DFT results

DFT (PBEsol) gives Ca2TlIO6 (space group R3) a volume per atom of 15.3 Å^3/atom.
r2SCAN meta-GGA gives WFe₂Ni (space group P4/mmm) (under 7.5 GPa pressure) a volume per atom of 11.5 Å^3/atom.
DFT (PBEsol) predicts that Sr₂YAgSe₄ (space group P2/m) (under 8 GPa pressure) has a volume per atom of 23.4 Å^3/atom.
HISS gives Ga₄C₃ (space group R-3m) (+1.6% equibiaxial strain in (0001)) a volume per atom of 12.4 Å^3/atom.
vdW-DF-cx predicts that Ti₄ZnC₂Sb (space group P-6m2) has a volume per atom of 14.1 Å^3/atom.
DFT-LDA gives HfTiAu₂ (space group P4mm) (under 10 GPa pressure) a volume per atom of 16.3 Å^3/atom.
DFT-LDA gives LuInSi2O7 (space group C2) a volume per atom of 12.0 Å^3/atom.
MACE-MPA-0+D3(BJ) (machine-learned potential) gives HfSn2O6 (space group P-31m) a volume per atom of 12.2 Å^3/atom.
DFT (PBEsol) predicts that indium(III) telluride (In₂Te₃) (space group I4₁md) has a volume per atom of 40.6 Å^3/atom. In experiments on In2Te3 (F-43m), the volume is 35.18 Å³/atom (diffraction).
r2SCAN meta-GGA gives Mo₂SiP (space group P4mm) a volume per atom of 13.8 Å^3/atom.
r²SCAN+D3(BJ) predicts that Ir₃RhCu (space group Cm) has a volume per atom of 13.5 Å^3/atom.
rev-vdW-DF2 predicts that 1T-tantalum diselenide (+2% strain applied along the [1-100] axis) has a volume per atom of 22.4 Å^3/atom. As measured, unstrained TaSe2 (P63/mmc) has a volume of 21.67 Å³/atom (diffraction).
PBEsol+U gives VInF₃ (space group Pm-3m) a volume per atom of 14.5 Å^3/atom.
HSE06 hybrid DFT gives Rh₃CuAl₂ (space group P4/mmm) a volume per atom of 13.0 Å^3/atom.
HISS gives Ta₄Au (space group I4/m) (+2% equibiaxial strain in (110)) a volume per atom of 18.1 Å^3/atom.
HSE06 hybrid DFT gives Y2Zn3Al (space group Cm) a volume per atom of 20.5 Å^3/atom.